We ran PBEsol on ordered AlP0.5As0.5 in Pm (on the lattice of Ga2PAs) and found that its lowest optical phonon at the zone centre (negative if imaginary) is 67.56 cm⁻¹.

When Sr2AlBiO6 in P4/mmm is calculated with r²SCAN, the density is 6.515 g/cm³, the mean distance to the nearest neighbour is 2.109 Å, the lattice constant a is 4.031 Å, the lattice constant c is 7.956 Å and the mean distance from the Bi site to its 6 nearest neighbours is 2.031 Å.

We ran GLLB-SC on Ge3N4 in I-43d and found that its computed band gap is 3.29 eV.

We ran rev-vdW-DF2 on PbGe in P63mc (remark: without LO-TO splitting) and found that its highest zone-center phonon frequency is 173 cm⁻¹.

When SnGe in Pmma (at 6 GPa) is calculated with MS2 (remark: doubtful), the density of states within about 0.2 eV of the Fermi level is 0.046 states/eV per atom.

We ran PW91 on a two-dimensional crystal of SnScSbTe4 (remark: doubtful) and found that its electron affinity is 3.93 eV.

We ran SevenNet-l3i5 (machine-learned potential) on YSi2NbO8 in I-4 (-2.4% biaxial strain in the (001) plane) and found that its energy relative to the unstrained cell is 14.17 meV/atom and its mean in-plane stress, positive in tension is -9.376 GPa.

When Ag2ZnC4N4S4 in C2/c (-0.75% uniaxial strain along [100]) is calculated with PBEsol, the computed smallest direct gap is 3.045 eV.

When titanium dioxide (TiO2) in P42/mnm (on the lattice of GeO2) is calculated with PBEsol, the mean electron effective mass is 0.75 electron masses. Experimentally, unstrained TiO2 (anatase, I41/amd) has an electron mass of 1 m_e (single crystal).

We ran rSCAN on defect chalcopyrite CdGa2Se4 in I-4 (-3% biaxial strain in the (001) plane) and found that its computed band gap is 1.90 eV. In the lab, unstrained CdGa2Se4 (I-4) shows a band gap of 2.43 eV (single crystal, photoelectric measurements).

When Na2TaVO6 in P4/mmm is calculated with PBE+U, the largest spin moment on one atom is 0.000 μB.

When K2NiS2O6 in R-3m is calculated with PBE+U, the net magnetic moment is 0.00 μB per atom.

We ran r²SCAN on rhombohedral antimony and found that its volume is 31.7 Å³ per atom. When Sb (R-3m) is measured, the volume is 30.20 Å³/atom (diffraction).

We ran PBEsol on CoNi3Si8 in Pm-3m (+1.5% biaxial strain in the (001) plane) and found that its energy relative to the unstrained cell is 4.135 meV/atom and its mean in-plane stress, positive in tension is 3.434 GPa.

When a two-dimensional crystal of ordered GeS0.5Se0.5 is calculated with WC, the electron affinity is 3.36 eV.

We ran PBE on Sr2ZrRuO6 in I4/m and found that its density of states within about 0.2 eV of the Fermi level is 0.272 states/eV per atom, its spin polarisation near the Fermi level is -98.78 % and its largest spin moment on one atom is 1.409 μB.